DFT results

Task: estimate the MACE-MPA-0 (machine-learned potential) result for Ba₂Au₃Ga intermetallic [Pmm2] (remark: without LO-TO splitting).
Answer: maximum zone-center phonon frequency (no LO-TO splitting) 150 1/cm

Task: estimate the MACE-MPA-0 (machine-learned potential) result for Ag4CuAu3Bi4 [I-42m] (on the lattice of Ag4CuAu3Sb4) (remark: without LO-TO splitting).
Answer: maximum zone-center phonon frequency (no LO-TO splitting) 140 1/cm

Task: estimate the LDA result for indium telluride (In₂Te₅) [C2/m] (remark: without LO-TO splitting).
Answer: maximum zone-center phonon frequency (no LO-TO splitting) 200 1/cm

Q: What does PBEsol give for strontium copper arsenide (SrCuAs) [P6₃/mmc] (remark: without LO-TO splitting)?
A: The maximum zone-center phonon frequency (no LO-TO splitting) is 210 1/cm.

Q: What does rVV10 give for ZrW₂S₅Se [Cm] (at 6 GPa) (remark: without LO-TO splitting)?
A: The maximum zone-center phonon frequency (no LO-TO splitting) is 420 1/cm.

Task: estimate the HISS+SOC result for WH [P63/mmc] (remark: without LO-TO splitting).
Answer: maximum zone-center phonon frequency (no LO-TO splitting) 1067 1/cm

Task: estimate the PET-MAD-S 1.6+D3(BJ) (machine-learned potential) result for SbAlF₆ [R3̄] (remark: without LO-TO splitting).
Answer: maximum zone-center phonon frequency (no LO-TO splitting) 559 1/cm

Task: estimate the HSE06 result for mercury magnesium selenide (HgMg₃Se₄) [P4̄3m] (remark: without LO-TO splitting).
Answer: maximum zone-center phonon frequency (no LO-TO splitting) 297 1/cm

Task: estimate the PBEsol result for PbSiS4 [I-4] (remark: without LO-TO splitting).
Answer: maximum zone-center phonon frequency (no LO-TO splitting) 527 1/cm

Q: What does PBEsol give for PtSeO₄ [I4̄] (remark: without LO-TO splitting)?
A: The maximum zone-center phonon frequency (no LO-TO splitting) is 672 1/cm.

Q: What does HISS give for TiTa₂Nb₃ intermetallic [P4/mmm] (+3% uniaxial strain along [110]) (remark: doubtful: it relaxed to a cell whose proportions differ from the given one's by over 8%; without LO-TO splitting)?
A: The maximum zone-center phonon frequency (no LO-TO splitting) is 273 1/cm.

Task: estimate the r2SCAN result for zinc-blende HgSe (-1% uniaxial strain along [111]) (remark: without LO-TO splitting).
Answer: maximum zone-center phonon frequency (no LO-TO splitting) 117 1/cm
As measured, unstrained HgSe (F-43m) has a highest zone-centre phonon of 133 cm⁻¹ (90 K, Raman scattering).